Computed values

Within r2SCAN+D3(BJ), PS (C2/c) is found to have a V/N of 23.1 Å³ per atom. When PS (C2/c) is measured, the volume is 23.57 Å³/atom (diffraction).